Computed values

In2O3 [Pbcn], +1.5% uniaxial strain along [010] by r2SCAN+D4 → lowest optical phonon at the zone centre (negative if imaginary) 97.01 cm⁻¹, mean electronic relative permittivity 4.681, long-wavelength refractive index (mean over directions) 2.164; vs expt.: unstrained In2O3 (Ia-3): electronic permittivity 4.5, refractive index 2.1
rhombohedral sodium barium arsenide (Na4BaAs2) [R-3m, no. 166] by PBEsol+D3(BJ) → computed band gap 0.71 eV
hexagonal gold carbide (Au2C) [P63/mmc, no. 194] by RPA@r2SCAN (remark: doubtful: it includes the strain energy of another functional's geometry) → energy of formation 1.49 eV/atom
tetragonal Ca2OTe [I-42d, no. 122] by SevenNet-l3i5 (machine-learned potential) → volume 24.7 Å³/atom
cubic calcium magnesium silicide (CaMgSi) [F-43m, no. 216] by DFT (PBEsol) → elastic constant C44 26.05 GPa, Poisson's ratio (Hill average) 0.221, longitudinal speed of sound in a polycrystal 6.537 km/s, transverse speed of sound in a polycrystal 3.914 km/s, elastic Debye temperature 441.9 K
orthorhombic Pb3TeO4I2 [Amm2, no. 38] by DFT (r2SCAN) → computed smallest direct gap 2.527 eV
WC-type ZrSe by GFN1-xTB (tight binding) → highest zone-centre vibration of the computed cell 161.5 cm⁻¹
B2 RhY [Pm-3m, no. 221] by PET-OMAD-S (machine-learned potential) → shear modulus (Hill average) 31.32 GPa, Young's modulus (Hill average) 85.85 GPa, elastic constant C11 142.4 GPa, elastic constant C12 94.40 GPa, elastic constant C44 37.42 GPa, Poisson's ratio (Hill average) 0.370
ThOsH6 [R-3m], at 6 GPa by DFT (PBEsol) → static permittivity 34.9
tetragonal beryllium magnesium selenide (BeMgSe2) [P-4m2, no. 115] by DFT (r2SCAN) → static permittivity 7.8
cubic MgPd2Sn intermetallic [Fm-3m, no. 225] by DFT (PBEsol) → lowest optical phonon at the zone centre (negative if imaginary) 99.68 cm⁻¹
monoclinic La3Y3InGa2Ge3 [C2, no. 5] by DFT (r2SCAN) → lowest optical phonon at the zone centre (negative if imaginary) 67.82 cm⁻¹
tetragonal Au4Cu3 intermetallic [I4/mmm, no. 139] by SevenNet-l3i5 (machine-learned potential) → shear modulus (Hill average) 13.77 GPa, Young's modulus (Hill average) 39.91 GPa, elastic constant C11 140.1 GPa, elastic constant C12 130.4 GPa, elastic constant C13 129.9 GPa, elastic constant C33 129.0 GPa
cubic nickel copper telluride (NiCuTe) [F-43m, no. 216], under 5 GPa pressure by DFT-LDA → volume 15.2 Å³/atom
tetragonal cesium magnesium antimonide (CsMg4Sb3) [P4/mmm, no. 123] by DFT (PBEsol) → elastic constant C13 10.90 GPa, elastic constant C33 31.63 GPa, elastic constant C44 11.35 GPa, Poisson's ratio (Hill average) 0.227, longitudinal speed of sound in a polycrystal 3.321 km/s, transverse speed of sound in a polycrystal 1.974 km/s
rhombohedral Ni2PtAg3Bi6 intermetallic [R-3, no. 148], (0001) biaxial strain, ε = +1% by PET-OMAD-S (machine-learned potential) → lowest optical phonon at the zone centre (negative if imaginary) 50.73 cm⁻¹
hexagonal hafnium zirconium niobium nitride (HfZr3Nb2N6) [P-6m2, no. 187] by DFT (PBEsol) → energy of formation -1.67 eV/atom
cubic TiAl3 intermetallic [Pm-3m, no. 221], lattice parameters set to TiRu3 values by PET-OMat-S (machine-learned potential) → lowest optical phonon at the zone centre (negative if imaginary) 293.1 cm⁻¹
trigonal Ge3Ga3Sb3SeS2 [P31m, no. 157] by OFR2 → computed smallest direct gap 0.554 eV
tetragonal scandium copper nickel boride (ScCu2NiB) [P4/mmm, no. 123] by DFT (PBEsol) → lowest optical phonon at the zone centre (negative if imaginary) -124.8 cm⁻¹
InGa3P4 [R3m] by GFN1-xTB (tight binding) → volume 23.2 Å³/atom
1T-SnSe2 by r2SCAN+D3(BJ) → volume 26.3 Å³/atom; vs expt.: volume 25.64 Å³/atom (diffraction)
cubic Li3Ga intermetallic [Fm-3m, no. 225], (110) biaxial strain, ε = -1.2% by hybrid DFT (HSE06) → density of states within about 0.2 eV of the Fermi level 0.336 states/eV per atom, mean Fermi velocity 9.539 10⁵ m/s, energy relative to the unstrained cell 0.693 meV/atom, mean in-plane stress, positive in tension -0.772 GPa
orthorhombic Ti2AlSiGe [Imm2, no. 44] by hybrid DFT (HSE06) → volume 15.3 Å³/atom